DFT results

PBE+D3(BJ) gives a 2D form of 6R-tantalum(IV) sulfide (space group R3m, #160) (3 monolayers) a WF of 5.06 eV. In the lab, TaS2 (P63/mmc) shows a work function of 5.6 eV. PBE0@PBE gives Ga1 In1 S1 Se1 (space group R3m, #160) a computed direct band gap of 2.159 eV. PBE predicts that the (010) surface of In2GaAlAs4 (space group Cm) (6.3 Å film) has a surface formation energy of 0.55 J/m². PBE predicts that the (001) surface plane of Au2 Sc1 (space group I4/mmm, #139) (13.2 Å thick film) has a surface formation energy of 1.39 J/m². PBEsol gives Bi1 Sb1 Se1 Te2 (space group Cm, #8) a volume per atom of 30.7 A^3/atom. TPSS gives Ge2 O8 Si1 Sn1 (space group P1̄, #2) (remark: doubtful: it includes the strain energy of another functional's geometry) a formation energy per atom of -1.92 eV per atom. r2SCAN+rVV10 predicts that the (110) surface of Heusler VMn2Al (space group Fm-3m) (4.1 Å film) (remark: doubtful) has a density of states N(E) averaged over approximately EF ± 0.2 eV of 0.545 states/eV per atom, a spin polarization P close to the Fermi level of -29.76 % and a largest single-site spin moment (m_max) of 3.196 Bohr magnetons. PBE+rVV10L gives a sheet of 3R-ZrCl2 (space group R3m) (5 layers) (remark: doubtful) an ionization potential of 3.91 eV. PET-OMAD-S (machine-learned potential) predicts that Ca_Ir⁰ in Ca1 Ir3 O8 Sr1 (space group R3m, #160) (26 atoms per supercell, pure elements as reference) has a formation energy E_f of -4.50 eV. r2SCAN predicts that the (112̄0) surface plane of Cd1 Pb1 Te2 (space group R3̄m, #166) (4.4 Å thick film) has an E_vac − E_CBM of 3.75 eV. LDA predicts that a (110)-oriented film of Au1 Cu1 (thickness: approx. 10 Å) (remark: doubtful) has a density of states N(E) averaged over approximately EF ± 0.2 eV of 0.369 states/eV per atom. WC predicts that SrPtSi (space group P213) has a density of states N(E) averaged over approximately EF ± 0.4 eV of 0.245 states/eV per atom. PBEsol gives Bi1 O8 V2 Y1 (space group I4̄m2, #119) a largest normal-mode wavenumber at the simulation cell's Brillouin-zone center of 878.1 1/cm and a ΔH_mix relative to BiVO₄ (I41/amd) and YVO₄ (I41/amd) of 5.322 meV atom⁻¹. LDA gives Mg1 O5 Zn4 (space group C2/m, #12) a computed direct band gap of 1.893 eV. Experimentally, Zn0.8Mg0.2O (alloy, Fm-3m) has a smallest direct gap of 4.73 eV (film, abstract says band gap). PET-OMat-S (machine-learned potential) predicts that Al1 As1 Ga2 In1 Sb3 (space group Cm, #8) has a vL (polycrystal) of 3.997 km/s, an isotropic aggregate VS of 2.264 km/s and a θD from the mean sound velocity of 241.6 K. HSE06 gives the (112̄0) surface plane of Ge2 S3 Sn1 (space group P3m1, #156) (5.8 Å thick film) an ionization potential of 4.62 eV. PBEsol gives a (110) film of InAs (about 9 Å thick, with N for the outermost As) an ionization potential of 4.84 eV. LDA gives P_C (5-fold site) in rhombohedral aluminium carbide (space group R3̄m, #166) (+1.5% biaxial strain in the (0001) plane, 1/12 doping) (remark: doubtful: it includes the strain energy of another functional's geometry) a substitution energy E_sub of 1.29 eV. PBE+D3(BJ) gives a 2D form of Bi1 Sb1 Te3 (space group P2₁/m, #11) (1-layer-thick film) an average nearest-neighbor distance ⟨dNN⟩ of 3.024 Å, a height difference Δz between the highest and lowest atoms of 7.509 Å, a cell length a of 4.285 Å and a b lattice parameter of 7.439 Å. MACE-MPA-0 (machine-learned potential) predicts that TiNb (space group I41/amd) has a volume per atom of 17.6 A^3/atom. r2SCAN gives cubic gallium(III) arsenide a computed electronic band gap of 0.95 eV. Experimentally, it has a band gap of 1.43 eV (zincblende). HSE06@PBE gives the (110) surface plane of β-gallium(III) nitride (4.8 Å thick film) an E_vac − E_CBM of 4.03 eV. Experimentally, GaN (wurtzite, P63mc) has an electron affinity of 4.1 eV (298 K). PBE gives the (0001) surface plane of corundum-type vanadium trioxide (9.6 Å thick film) a WF of 3.27 eV. As measured, V2O3 (R-3c) has a work function of 4.9 eV (average for clean surface). PBE predicts that a neutral Ga-on-Sb antisite in CuAu-ordered Ga2SbAs (space group P-4m2) (32-atom cell) has a computed energy separation between the highest filled and lowest empty states of 0.000 eV.